{"compound": "face-centered cubic Pt", "system": "under 10 GPa", "method": "EAM (force field)", "volume [Å³/atom]": 14.6, "measured": "Pt (Fm-3m) at ambient pressure: volume = 15.09 Å³/atom (diffraction)"}
{"compound": "cubic Li8S3O", "space_group": "Pm-3m", "method": "PET-OMAD-S (machine-learned potential)", "volume [Å³/atom]": 13.1}
{"compound": "zinc blende HgSe", "space_group": "F-43m", "method": "DFT-PBEsol", "volume [Å³/atom]": 29.0, "measured": "volume = 27.98 Å³/atom (diffraction)"}
{"compound": "Zr3Sc", "space_group": "Pm-3m", "method": "DFT-PBEsol", "volume [Å³/atom]": 22.3}
{"compound": "Ruddlesden-Popper TiSr2O4", "space_group": "I4/mmm", "system": "biaxially strained by -3% in the (001) plane", "method": "PET-MAD-S 1.6 (machine-learned potential)", "volume [Å³/atom]": 13.1, "measured": "unstrained TiSr2O4 (I4/mmm): volume = 13.58 Å³/atom (diffraction)"}
{"compound": "half-Heusler NiScSb", "space_group": "F-43m", "system": "biaxially strained by -0.5% in the (111) plane", "method": "PET-OMat-S (machine-learned potential)", "volume [Å³/atom]": 18.8}
{"compound": "tetragonal InScGaN3", "space_group": "I4mm", "method": "DFT-PBEsol", "volume [Å³/atom]": 11.2}
{"compound": "cubic PbSn3Te4", "space_group": "Pm-3m", "method": "DFT-PBEsol", "volume [Å³/atom]": 31.6}